Simulation summary

With PBEsol, we obtain for the (1 1 0) surface of SbVSe₄ (space group #74) (10.3 Å film) an E_vac − EF of 5.23 eV. Calculations on the (1 0 1) surface of Ir₂BaP₂ (space group #139) (7.5 Å film) with PBE yield an E_vac − EF of 3.88 eV. With PBE, we obtain for the (101̄0) surface of anti-CdI2-type dititanium oxide (12.9 Å film) an E_vac − EF of 3.62 eV. Calculations on the (1 1 0) surface of NiPtFe₂ (space group #47) (6.3 Å film) with PBE yield an E_vac − EF of 4.88 eV. Calculations on the (100) surface of HfTiCu2Ge2 (space group I4mm) (5.5 Å film) with RPBE yield an E_vac − EF of 3.94 eV. Calculations on the (112̄0) surface of Ti₂CSn MAX phase (6.3 Å film) with PBE yield an E_vac − EF of 3.60 eV. With PBEsol, we obtain for the (1 0 0) surface of ordered NiGe₀.₅Si₀.₅ (space group #31) (6.7 Å film) an E_vac − EF of 4.73 eV. Calculations on the (112̄0) surface of AlCdTi₄C₂ (space group #187) (4.6 Å film) with PBEsol yield an E_vac − EF of 3.71 eV. Calculations on the (1 1 0) surface of fct PtCo (5.6 Å film) with PBE yield an E_vac − EF of 4.99 eV. With optB88-vdW, we obtain for the (112̄0) surface of Si₂CGe (space group #156) (5.2 Å film) an E_vac − EF of 5.17 eV. With PBE+D3(BJ), we obtain for the (1 0 0) surface of Sn₂HgAu₉ (space group #5) (4.4 Å film) an E_vac − EF of 4.75 eV. Calculations on the (101̄0) surface of AgMg (space group #166) (5.2 Å film) with PBE yield an E_vac − EF of 3.37 eV. Calculations on a 2D form of SnGe₂S₂Se₃Te with PBE yield an E_vac − EF of 5.47 eV. Calculations on a 2D form of MoTaSe₄ (space group #12) (1 layer) with r²SCAN yield an E_vac − EF of 5.55 eV. Calculations on the (100) surface of PtNiSi2 (space group Pmn21) (3.5 Å film) with r²SCAN yield an E_vac − EF of 4.65 eV. Calculations on the (100) surface of HfNb2C3 (space group C2/m) (14.4 Å film) with PBE yield an E_vac − EF of 3.55 eV. With revPBE, we obtain for the (1 0 0) surface of ordered Zr₀.₅Ti₀.₅N (space group #59) (4.6 Å film) an E_vac − EF of 2.70 eV. With PBEsol, we obtain for a (001) film of NiCu (about 8 Å thick ({311} on the underlying cubic axes)) an E_vac − EF of 4.80 eV. With revPBE, we obtain for the (1 0 0) surface of Pd₂CaAs₂ (space group #139) (8.7 Å film) an E_vac − EF of 3.79 eV. With PBE, we obtain for the (001) surface of FeB (space group Cmcm) (4.4 Å film) an E_vac − EF of 4.78 eV. Measurements on FeB (Pnma) find a work function of 3.6 eV. Calculations on the (1 1 0) surface of MoGeSi (space group #107) (11.6 Å film) with PBE yield an E_vac − EF of 4.21 eV. Calculations on the (112̄0) surface of zinc tin nitride (space group #187) (7.3 Å film) with LDA yield an E_vac − EF of 4.66 eV. In experiments on ZnSnN2 (Pna21), the work function is 4.04 eV (film, (001) face, UPS). With PBEsol, we obtain for a Br_{S} center in a sheet of germanium monosulfide (1 in 16) an E_vac − EF of 4.14 eV. Calculations on a slab cut parallel to the (101) plane of titanium hydride (about 8 Å thick, with Cl for the outermost H) with PBEsol yield an E_vac − EF of 3.74 eV. Calculations on a slab cut parallel to the (0001) plane of ordered Hf₀.₂₅Ti₀.₇₅ (about 9 Å thick) with LDA yield an E_vac − EF of 4.59 eV. Calculations on a sheet of SrHfTe6 (space group Amm2) (1 layer) with LDA+SOC (remark: doubtful) yield an E_vac − EF of 4.58 eV. Calculations on a 2D form of CoSb₂Te₄ (space group #166) (2 layers) with rev-vdW-DF2 yield an E_vac − EF of 4.22 eV. Calculations on the (1 1 0) surface of ordered Ta₀.₂₅Nb₀.₇₅ (space group #225) (9.3 Å film) with PBEsol yield an E_vac − EF of 4.68 eV. With PBE, we obtain for the (1 1 0) surface of CrCo₂Si (space group #225) (6.0 Å film) an E_vac − EF of 4.70 eV. Calculations on a 2D form of ordered FeS₀.₅Se₀.₅ (space group #99) (2 layers) with rev-vdW-DF2 (remark: doubtful) yield an E_vac − EF of 4.57 eV. Calculations on the (0001) surface of hexagonal close-packed yttrium (8.4 Å film) with PBE yield an E_vac − EF of 3.29 eV. Measurements on Y (hcp, P63/mmc) find a work function of 3.1 eV (polycrystal). Calculations on the (0 0 1) surface of ordered Sn₀.₅Ge₀.₅ (space group #51) (12.3 Å film, hydrogen-capped) with PBEsol yield an E_vac − EF of 4.51 eV.